triclinic Cs4Ag3AuI8 in P1, #1 / r2SCAN+rVV10 / theoretical band gap E_g 2.67 eV
hexagonal Y2TlC in P6_3/mmc, #194 / r2SCAN+rVV10 / volume per atom 22.7 Å³/atom
rhombohedral NaUO3F in R3m, #160 / r2SCAN+rVV10 / heat of formation -3.15 eV atom⁻¹
BeTiO3 in Amm2 / r2SCAN, of the electrons alone, at long wavelengths / refr. index 1.913 / n_max − n_min 0.298
orthorhombic cuprous chromite in Pnma, #62 / r2SCAN+U / electron DOS mass 3.04 mₑ / minimum energy separation to the next conduction band for states near the CBM 0.42 eV / smallest principal value of the conduction-band effective mass tensor 1.54 mₑ / heaviest principal electron mass 3.07 mₑ / energy of the next band above the CBM at the same k-point, relative to the CBM 0.66 eV / hole density-of-states effective mass 2.97 mₑ
trigonal Hg3NbF6 in P-31m, #162 / r2SCAN+rVV10 / volume per atom 16.4 Å³/atom
rhombohedral K4CdP2 in R-3m, #166 / G0W0@r2SCAN (with r2SCAN's spin-orbit coupling added) / theoretical spin-orbit-corrected G0W0 minimum direct gap 2.05 eV / theoretical offset of the smallest direct gap above the band gap in G0W0 with SOC 0.08 eV
cubic La6In2C in Fm-3m, #225 / r²SCAN / mass per unit volume 6.45 g/cc / E_compound − E_competing phases 4 meV/atom / total DOS at the Fermi energy 0.58 per eV per atom
LuAlSnO5 in Pbam / r²SCAN / electron band mass 0.35 mₑ
tetragonal Li3TaS4 in I-42m, #121 / HSE06 / theoretical smallest valence-to-conduction band separation at the same k-point 3.99 eV
LiCu2Al in Fm-3m / r²SCAN / heat of formation -0.21 eV atom⁻¹
orthorhombic B2SO6 in Ibam, #72 / PBEsol, harmonic / lowest zone-centre optic phonon wavenumber calculated with PBEsol (negative when imaginary) 54 cm⁻¹ / highest zone-centre vibrational frequency in PBEsol neglecting LO–TO splitting 1301 cm⁻¹ / PBEsol-calculated frequency of the lowest-lying cell-doubling phonon (negative for an unstable mode) 84 cm⁻¹ / most negative imaginary-mode wavenumber calculated with the PBEsol functional (0 if none) 0 cm⁻¹ / highest phonon frequency calculated with PBEsol 1441 cm⁻¹ / average phonon frequency (PBEsol) 622 cm⁻¹
Na5Li4Ta3S12 in P2/c / HSE06 / theoretical smallest valence-to-conduction band separation at the same k-point 2.66 eV / mass per unit volume 3.86 g/cc
Li2NbS3 in P-1 / r²SCAN / max(⟨m_e*⟩, ⟨m_h*⟩) 2.25 mₑ
Th3C2As in Fddd / r²SCAN / mass per unit volume 9.98 g/cc / E_compound − E_competing phases 56 meV/atom / atomization energy per atom 6.75 eV atom⁻¹ / total DOS at the Fermi energy 0.32 per eV per atom
tetragonal ScZrRh5P2 in P4/mmm, #123 / PBEsol / volume per atom 14.7 Å³/atom
alpha-ferric oxide in R-3c, #167 / r2SCAN+U / closest approach in energy of the top valence band to the next lower band around the VBM 0.15 eV / smallest principal effective mass of holes 1.63 mₑ / effective hole mass m_h* along the direction of largest mass 2.34 mₑ / VB1–VB2 splitting at the VBM 0.60 eV
alpha-BaCu2Se2 / r2SCAN, of the electrons alone, at long wavelengths / refr. index 3.000 / n_max − n_min 0.210
Nd2Ti2O5Se2 in Cmmm / r²SCAN / volume per atom 18.4 Å³/atom
orthorhombic RbNbS3 in Cmc2_1, #36, gap: HSE06, wavelength: 780, thickness: 500 / r2SCAN+rVV10 / theoretical E_P at the smallest direct gap 0.00 eV
hexagonal La2Si6O15 in P6_3/m, #176 / r²SCAN (remark: without LO-TO splitting) / highest optical phonon frequency at Γ 1184 cm⁻¹
cubic LaRhBi in F-43m, #216 / isotropic Eliashberg theory in PBEsol / superconducting transition temperature from isotropic Eliashberg theory 14.1 K
tetragonal cadmium telluromolybdate in P-42_1m, #113 / r2SCAN+D4 / net magnetization 0.00 μ_B/atom
perovskite ErRhO3 / r²SCAN / modulus of rigidity 79 GPa / Young's modulus of elasticity 211 GPa
KSn(SO4)F in P-1 / r2SCAN+rVV10 / net magnetization 0.00 μ_B/atom
rhombohedral Li4Cr3MoO8 in R-3m, #166 / r2SCAN+U / heat of formation -2.31 eV atom⁻¹
orthorhombic NaGaTe2 in Pna2_1, #33 / r2SCAN+rVV10 / bulk modulus K 20 GPa
tetragonal beryllium metaphosphate in P4_32_12, #96 / HSE06 / theoretical band gap E_g 7.98 eV
BaAg in Pnma / r²SCAN / net magnetization 0.00 μ_B/atom
In6PbTe2 in I4mm / r²SCAN / volume per atom 31.3 Å³/atom
trigonal potassium hexafluorotitanate in P-3m1, #164 / r2SCAN+rVV10 / volume per atom 14.0 Å³/atom [expt.: volume 14.63 Å³/atom (diffraction)]
Cu2ZrS3 in Pmma / r²SCAN / mass per unit volume 4.82 g/cc / E_compound − E_competing phases 49 meV/atom / atomization energy per atom 4.71 eV atom⁻¹